Calculated properties

CsNaO (P4/nmm, tetragonal) / DFT (LDA) (remark: doubtful: it relaxed to a cell whose proportions differ from the given one's by over 8%) / hole effective mass (harmonic mean over directions): 1.307 m_e / polycrystalline shear modulus in the Voigt-Reuss-Hill approximation: 15.94 GPa / VRH Young's modulus: 41.04 GPa / C11: 85.18 GPa / C12: 11.37 GPa
MoS3 (Imma, orthorhombic) / HSEsol / D(E) averaged from about 0.4 eV below to about 0.4 eV above EF: 0.489 states/eV per atom / max. Γ phonon freq. (computed cell): 482.6 cm^-1
SrPtZn2Si (I4mm, tetragonal) / DFT-PBEsol / C33: 140.9 GPa / C44: 39.95 GPa / intraband plasma frequency ωp (isotropic average): 4.926 eV / ħω_p,ab: 4.457 eV / intraband plasma energy for polarisation parallel to the c axis: 5.750 eV / product of resistivity and electron mean free path, averaged over directions: 15.94 10⁻¹⁶ Ω m²
MgSbO2F (P21/m, monoclinic) / rVV10 / effective mass of electrons: 1.05 m_e
InPbCrF6 (P3, trigonal) / TM / theoretical bandgap: 2.00 eV
B20 NiSi, -3% biaxial strain parallel to (001) / SCAN+rVV10 / V/N: 10.8 Å^3/atom; vs measured: unstrained NiSi (Pnma): volume 12.10 Å³/atom (diffraction)
Al6CuNi5 (Immm, orthorhombic) / DFT-PBEsol / D(E) averaged from about 0.4 eV below to about 0.4 eV above EF: 0.416 states/eV per atom / polycrystalline shear modulus in the Voigt-Reuss-Hill approximation: 77.29 GPa / VRH Young's modulus: 195.8 GPa / max. Γ phonon freq. (computed cell): 397.7 cm^-1 / energy of mixing ΔE_mix (reference states: AlCu and AlNi, both in space group P6/mmm): -4.185 meV atom⁻¹ / νH: 0.267
TaPd2Ni (P4/mmm, tetragonal), biaxially strained by -3.6% in the (001) plane, cell otherwise fixed / HSE03 / net magnetic moment μ: 0.25 μ_B/atom
Al3PAs2 (I-4m2, tetragonal) / DFT-r2SCAN / theoretical bandgap: 1.80 eV
ZrTi (P-6m2, hexagonal), 3/3 SL / HSE12 / theoretical bandgap: 0.00 eV
Ti2W2C3 (C2/m, monoclinic) / DFT-PBEsol (remark: without LO-TO splitting) / highest-frequency Γ mode without LO–TO splitting: 763 cm^-1
W2IrRh5 (Amm2) / DFT-r2SCAN / V/N: 14.1 Å^3/atom
MgSc2Cd (Fm-3m, cubic), constrained to the MgSc2In lattice / DFT-PBEsol / D(E) averaged from about 0.2 eV below to about 0.2 eV above EF: 1.098 states/eV per atom / average electron speed at the Fermi level: 2.250 10⁵ m/s / intraband plasma frequency ωp (isotropic average): 2.662 eV / product of resistivity and electron mean free path, averaged over directions: 17.59 10⁻¹⁶ Ω m²
Sr4N2ClI (R-3m, rhombohedral) / PET-OMat-S (machine-learned potential) / polycrystalline shear modulus in the Voigt-Reuss-Hill approximation: 26.57 GPa / VRH Young's modulus: 65.99 GPa / C11: 85.51 GPa / C12: 25.30 GPa / C13: 21.43 GPa / C33: 77.16 GPa
VMoF6 (R-3, rhombohedral), under uniaxial strain of +0.75% in the [11-20] direction / DFT-HSE06 / V/N: 14.1 Å^3/atom
elpasolite Cs2LiYBr6 / evGW0@PBEsol / theoretical bandgap: 6.73 eV; vs measured: band gap 5.7 eV
YbHgSn (P63mc), -2% biaxial strain in the (0001) plane / MACE-MPA-0 (machine-learned potential) / lowest zone-center optical phonon frequency (negative if imaginary): 60.72 cm^-1
NaSrP (F-43m, cubic) / PET-MAD-S 1.6 (machine-learned potential) (remark: without LO-TO splitting) / highest-frequency Γ mode without LO–TO splitting: 212 cm^-1
ScYAl2N4 (P2/m, monoclinic) / TM / formation energy per atom: -1.44 eV per atom
MgAgCu2 (I-4m2) / DFT-PBEsol (remark: without LO-TO splitting) / highest-frequency Γ mode without LO–TO splitting: 287 cm^-1
chalcopyrite AgInS2, under uniaxial strain of -1% in the [100] direction / DFT-HSE06 (remark: without LO-TO splitting) / highest-frequency Γ mode without LO–TO splitting: 331 cm^-1
La2PSe (R-3m, rhombohedral) / PET-OMAD-S (machine-learned potential) / C44: 54.51 GPa / νH: 0.303 / longitudinal wave velocity of the polycrystalline aggregate: 4.293 km/s / shear sound speed (polycrystalline): 2.280 km/s / Debye temperature from elastic wave velocities: 252.1 K
GeMg4SeTe4 (I4/mmm), at 4 GPa / DFT-r2SCAN (remark: without LO-TO splitting) / highest-frequency Γ mode without LO–TO splitting: 230 cm^-1
NaGeAs (P63mc) / PET-OMAD-S (machine-learned potential) / polycrystalline shear modulus in the Voigt-Reuss-Hill approximation: 21.48 GPa / VRH Young's modulus: 53.42 GPa / C11: 79.53 GPa / C12: 19.32 GPa / C13: 18.39 GPa / C33: 49.11 GPa